{"formula": "BaPtCd", "sg": "P-6m2", "xc": "WC", "calculated bandgap [eV]": 0.00}
{"formula": "AgAlTe2", "sg": "R-3m", "case": "keeping the AuAlTe2 lattice", "xc": "PBE", "calculated bandgap [eV]": 0.00, "experiment": "unstrained AgAlTe2 (I-42d): band gap = 2.27 eV (300 K, room-temperature measurement quoted from Tell et al.)"}
{"formula": "zincblende BP", "case": "biaxially strained by +2.4% in the (001) plane, cell otherwise fixed", "xc": "PBE0@PBE", "calculated bandgap [eV]": 2.31, "experiment": "unstrained BP (zincblende, F-43m): band gap = 2.1 eV (300 K)"}
{"formula": "In6Al2P7As", "sg": "P3m1", "case": "keeping the Ga6Al2P7As lattice", "xc": "PBEsol", "calculated bandgap [eV]": 0.93}